Calculated properties

Formula & Symmetry & System & Theory & Remark & Electron affinity [eV] & observed \\
\hline
alpha-gallium oxide (0001) & R-3c, no. 167 & film thickness 9.0 Å & DFT (PBE) & - & 4.15 & Ga2O3 (β): electron affinity 4 eV (bulk) \\
HfSSe & P3m1 & sheet, 1 layer & DFT (PBEsol) & doubtful & 5.19 & - \\
SrCaSi (0 1 0) & Pnma, no. 62 & film thickness 9.8 Å & HSE06@PBE & - & 2.34 & - \\
Bi$_{2}$Sb$_{2}$Te$_{5}$Se & - & 2D form & DFT (PBE) & doubtful & 4.63 & - \\
zirconium titanate (ZrTiO$_{4}$) & P2$_{1}$/m, no. 11 & (0 1 0) surface, film thickness 7.7 Å & HSEsol & - & 3.13 & - \\
alumotantite (aluminum tantalate) & - & (0 1 0) surface, film thickness 11.3 Å & AM05 & - & 3.67 & - \\
2H-tungsten disulfide & P6$_{3}$/mmc, no. 194 & 2D form, 1-layer & DFT (PBEsol) & - & 3.87 & WS2 (R3m): electron affinity 3.62 eV (film, 1 layer, inverse photoemission with UPS) \\
In4GaSb5 & Imm2 & (100) surface, 9.1 Å film & DFT (PBEsol) & - & 3.91 & - \\
Cd$_{3}$ZnO$_{4}$ (0 1 0) & C2/m, no. 12 & film thickness 6.6 Å & r2SCAN0+D4 & - & 4.01 & - \\
Ga$_{2}$NP (11-20) & R3m, no. 160 & film thickness 5.3 Å & DFT-LDA & - & 4.82 & - \\
CdBiS$_{2}$Br (1 0 0) & C2/m, no. 12 & film thickness 13.3 Å & r2SCAN meta-GGA & - & 4.20 & - \\
GaAl2Sb3 & P3m1 & (11-20) surface, 10.9 Å film & DFT (PBE) & - & 4.23 & - \\
Bi$_{3}$SbSe$_{3}$Te$_{3}$ & - & 2D form & HSE06 hybrid DFT & doubtful & 4.73 & - \\
In$_{2}$AlSb$_{3}$ (1 0 0) & I-4m2, no. 119 & film thickness 9.2 Å & HSE06@PBE & - & 3.60 & - \\
GaBO$_{2}$S (0 1 0) & Ima2, no. 46 & film thickness 13.5 Å & DFT (PBE) & - & 5.05 & - \\
CdAs & - & (010) slab, thickness ≈ 8 Å & HSE06 hybrid DFT & - & 3.66 & - \\